Computed values

MACE-MPA-0 (machine-learned potential) predicts that Eu2CuH6 [P-3m1] has an elastic modulus C44 of 52.43 GPa, a Poisson's ratio (Hill) of 0.218, a polycrystalline longitudinal sound velocity of 4.232 km/s, a polycrystalline transverse sound velocity of 2.541 km/s and a θD from the mean sound velocity of 385.6 K.
GGA-PBEsol predicts that ScHfIrCo [F-43m] has an E_f of -0.72 eV/atom.
GGA-PBEsol gives RuCo4Ni [Amm2] a magnetic moment per atom of 1.02 μB/atom.
Measurements on BN (hexagonal layered, P63/mmc) find a smallest direct gap of 6.36 eV (film, 300 K, photocurrent excitation spectroscopy). GW (G0W0 from PBEsol) predicts that hexagonal BN (-3% equibiaxial strain in (0001)) has a calculated direct gap Eg,dir of 5.446 eV.
HSE12 predicts that ordered Sc2MnFeSi1.5Ge0.5 [Pm] (+3% equibiaxial strain in (010)) has a magnetic moment per atom of 1.10 μB/atom.
SCAN gives BaSrTe2 [P4/mmm] an atomic volume of 41.0 Å3/atom.
GGA-PBEsol gives Zn7CuO8 [P4/mmm] (remark: without LO-TO splitting) a highest-frequency Γ mode without LO–TO splitting of 467 cm^-1.
WC gives LaAgS [P4/nmm] a mean density of states in a window of roughly ±0.2 eV centred on EF of 0.147 states/eV per atom.
r²SCAN gives Mn5Au [P-62m] (remark: doubtful) an elastic modulus C13 of 27.90 GPa, an elastic modulus C44 of 44.53 GPa, a max. atomic spin moment ms of 4.108 Bohr magnetons, a Poisson's ratio (Hill) of 0.275, a polycrystalline longitudinal sound velocity of 4.074 km/s and a polycrystalline transverse sound velocity of 2.270 km/s.
In experiments on KBe2BO3F2 (R32), the volume is 11.78 Å³/atom (diffraction). GGA-PBEsol predicts that KBe2BO3F2 [R32] (C2 starting geometry) has an atomic volume of 11.8 Å3/atom.
Measurements on ZrTe3 (type B, P21/m) find a highest zone-centre phonon of 216 cm⁻¹ (Ag diatomic stretching mode, Raman scattering). MACE-MPA-0 (machine-learned potential) gives ZrTe3 [P4/nmm] (remark: without LO-TO splitting) a highest-frequency Γ mode without LO–TO splitting of 153 cm^-1.
GGA-PBEsol predicts that MnAu4Cd3 [I4/mmm] (at the lattice parameters of MnAu4Zn3) has a magnetic moment per atom of 0.48 μB/atom.
HSE03 gives Cr2HfZr2S8 [C2/m] a calculated energy gap of 0.00 eV.
GGA-PBEsol gives TaMnRh6 [P4/mmm] a magnetic moment per atom of 0.36 μB/atom.
SevenNet-0 (machine-learned potential) gives Mo2SbTe3 [P-3m1] (remark: doubtful: it includes the strain energy of another functional's geometry) an E_f of -0.06 eV/atom.
r2SCAN+rVV10 gives TiSnPtS6 [P-31c] an E_f of -0.82 eV/atom.
HSE predicts that Mn3GaVSe8 [R3m] (-0.5% biaxial strain in the (0001) plane) (remark: doubtful) has a magnetic moment per atom of 0.54 μB/atom.
mBEEF gives Pd2SnSb [Amm2] (remark: doubtful) a mean density of states in a window of roughly ±0.4 eV centred on EF of 0.337 states/eV per atom.
rVV10 gives Zr5Se6Te4 [P-3m1] (+1% biaxial strain in the (0001) plane, other dimensions held) a mean density of states in a window of roughly ±0.4 eV centred on EF of 0.303 states/eV per atom, a strain energy Es of 1.894 meV per atom and a ⟨σ∥⟩ (tension positive) of 1.009 GPa.
As measured, MgV2O4 (tetragonally distorted spinel, I-4m2) has an ordered moment of 0.47 μB (for V, neutron diffraction). r²SCAN gives MgV2O4 [Cmcm] a mean density of states in a window of roughly ±0.4 eV centred on EF of 0.557 states/eV per atom, a spin polarization near EF of 95.65 % and a max. atomic spin moment ms of 1.861 Bohr magnetons.
r²SCAN predicts that Li2NbVSe4 [P-6m2] has a bulk modulus B0 of 71 GPa.
WC gives CaAg6Pb2 [P4/mmm] (remark: doubtful: the k-mesh, or the interpolation on it, may be too coarse) a mean density of states in a window of roughly ±0.2 eV centred on EF of 0.357 states/eV per atom.
r²SCAN gives Mg2FeH6 [Fm-3m] ([110]–[001] shear strain: +6.75%) a calculated direct gap Eg,dir of 2.416 eV.
MS2 predicts that SrNbNO2 [I4/mcm] has an atomic volume of 13.2 Å3/atom.
r²SCAN gives TiPdS2 [P-6m2] a bulk modulus B0 of 97 GPa.
r2SCAN+D3(BJ) gives TiSn2VSe3S5 [Pm] a magnetic moment per atom of 0.11 μB/atom.
PET-OMAD-S (machine-learned potential) gives TiZr3S6Se2 [R-3m] a lowest optical phonon frequency at Γ (imaginary shown as negative) of 64.26 cm^-1.
In experiments on unstrained ZnS (phase not stated), the hole mass is 0.59 m_e. vdW-DF2 predicts that 4H-ZnS [P63mc] (+3.6% shear strain between [0001] and [1-100]) has a reciprocal of the direction-averaged inverse hole effective mass of 0.392 m0, a strain energy Es of 2.257 meV per atom and a τ_shear of 0.922 GPa.
DFT-LDA predicts that Ni2Pd2Sn3 [Amm2] (at the lattice parameters of Ni2Cu2Sn3) has a calculated energy gap of 0.00 eV.
MACE-MPA-0 (machine-learned potential) gives Zr2TiSn2Se10 [P3m1] (remark: doubtful: it includes the strain energy of another functional's geometry) an E_f of -0.87 eV/atom.
r²SCAN predicts that Cs3MoO3H3 [R3] has an atomic volume of 20.5 Å3/atom.
optB88-vdW gives LaF2I [R-3m] (+3% equibiaxial strain in (0001)) a calculated direct gap Eg,dir of 2.860 eV.